Within r2SCAN+rVV10 with the gap of HSE06, with independent particles, ordered Hg0.5Cd0.5As2 (C2221, #20) is found to have an imaginary refractive index k of the film at 365 nm of 2.55 and an optical constant n of the film at a wavelength of 365 nm of 3.38.
Within r²SCAN, intermetallic Ru3PdIn4 (Im-3m, #229) (spin-orbit: if heavy) is found to have a lowest principal value of ρe-ph at room temperature from r2SCAN with any correction for spin-orbit interaction of 13.96 uOhm cm, a resistivity along the most resistive direction divided by that along the least resistive (r²SCAN, any spin-orbit correction included) of 1.00, a r2SCAN Ziman electron-phonon resistivity at 77 K, SOC-corrected where applicable of 2.43 uOhm cm, a phonon-limited TCR at room temperature (r2SCAN, including any SOC correction) of 0.354 % per K, a Drude transport lifetime τtr at room temperature of 21.1 fs and an unscreened plasma frequency ωp from the r²SCAN functional of 4.08 eV.
Within r²SCAN, Pd3Pt2In3 (Cmmm) is found to have an E_form of -0.56 eV/atom.
intermetallic Nb6Bi (P4/nmm, #129) was studied in PBEsol with the coupling to phonons, with spin-orbit coupling, where its linear specific heat coefficient including spin-orbit effects equals 38.64 mJ/(mol K²).
2H-molybdenum(IV) selenide (P63/mmc, #194) was studied in HSE06, on the structure from r2SCAN+D4, where its high-frequency dielectric constant (HSE06) equals 12.59. Experimentally, it has an electronic permittivity of 17.1 (2H, in the basal plane, infrared reflectivity).
The (100) surface of nickel silicide (Ni3Si2) (Pmmn, #59) (no spin) was studied in r²SCAN, where its surface energy σ equals 1.80 J/m2.
Within r²SCAN, barium osmium silicide (BaOs2Si2) (I4/mmm, #139) is found to have a calculated density of 9.30 g/cm^3, an E_compound − E_competing phases of 77 meV/atom, an atomization energy per atom of 5.99 eV/atom and a DOS at the Fermi level of 0.39 per eV per atom.
Within perturbation theory (r2SCAN), WMoTe4 (Pmma) (temperature: 600, bands: hse06, carriers: holes, doping: 19) is found to have a high-frequency dielectric constant used as input to AMSET of 14.0.
CuHgZnGaTe4 (I-4, #82) (temperature: 900, bands: hse06, carriers: holes, doping: 19) was studied in phonons at Γ and the response to a field (r2SCAN), where its static dielectric constant used in AMSET equals 15.3 and its effective energy of the polar optical phonons equals 15 meV.
PbCuGe2O6 (P21/c, #14) was studied in r2SCAN+U, where its modulus of rigidity equals 45 GPa and its Young's modulus equals 119 GPa.
Within HSE, manganese metagermanate ilmenite is found to have a birefringence Δn (λ = 193 nm, HSE06 bands) of 0.091 and a real part of the complex refractive index at 193 nm from HSE06 bands of 2.18.
Within HSE, alpha-mercury(I) molybdate is found to have a calculated band gap of 2.93 eV.
barium niobium fluoride (BaNbF7) (P21/m, #11) was studied in r2SCAN+rVV10, where its cell volume per atom equals 14.1 Å^3/atom.
samarium metaborate (C2/c, #15) was studied in r²SCAN, where its cell volume per atom equals 9.9 Å^3/atom. In the lab, SmB3O6 (C2/c) shows a volume of 10.00 Å³/atom (diffraction).
ErHS (P-6m2, #187) (temperature: 300, grain: 20, mass of: S, mass: 79.0) was studied in Boltzmann equation in the hybrid HSE06, with S's mass set to 79, where its coherence fraction κC/κL at room temperature (HSE06 phonon BTE, one element's mass changed) equals 0.07 %, its four-phonon scattering fraction for heat-carrying phonons at room temperature (BTE, HSE06, one element's mass changed) equals 11.0 %, its 50% heat accumulation mean free path Λ50 at room temperature from the Boltzmann transport equation (HSE06, mass substitution on one element) equals 74.6 nm, its κL along a at room temperature (HSE06 BTE, one element's mass changed) equals 29.27 W/(m K), its κph,b (300 K, HSE06 BTE, modified mass for one atomic species) equals 29.27 W/(m K) and its κph parallel to c at room temperature from the Peierls–Boltzmann equation at the HSE06 level, with one element assigned a different mass equals 22.56 W/(m K).
Within G0W0@r2SCAN, RbBaSnNbO6 (F-43m, #216) is found to have a calculated difference between the direct and fundamental G0W0 band gaps without excitonic effects of 0.05 eV.